First-principles data

## Zn₃(PO₄)₂ (space group P2₁/c, #14)
HSE06 results
calculated bandgap energy: 5.37 eV

## PrEuTiO₄ (space group Cc, #9)
r²SCAN+U results
remark: 4f levels left out
calculated bandgap energy: 0.28 eV

## BaMn₂Cr₂F₁₂ (space group R3m, #160)
HSE06 results
calculated bandgap energy: 3.76 eV

## La₂VTe₅ (space group P2₁/m, #11)
r²SCAN+rVV10 results
calculated bandgap energy: 0.24 eV

## GaAl₂BN₄ (space group P2₁, #4)
r2SCAN results
calculated bandgap energy: 3.36 eV

## K2P (space group R-3m)
HSE06 with spin-orbit coupling results
calculated bandgap energy: 0.68 eV

## Cu5Si2S (space group I4/mmm)
r2SCAN results
calculated bandgap energy: 0.00 eV

## CaSn₂ (space group P6₃mc, #186)
r²SCAN+rVV10 results
calculated bandgap energy: 0.00 eV

## Cr₂RuSb₆ (space group Pnnm, #58)
r²SCAN+rVV10 results
calculated bandgap energy: 0.21 eV

## Ca₂CoFe₂N₃ (space group C2/m, #12)
r2SCAN results
calculated bandgap energy: 0.30 eV

## zavaritskite (BiOF)
DD-RSH-CAM with spin-orbit coupling results
calculated bandgap energy: 5.15 eV
measured: band gap 3.64 eV (optical gap)

## Pd₂Hg₃ (space group P4/nmm, #129)
r²SCAN+rVV10 results
calculated bandgap energy: 0.00 eV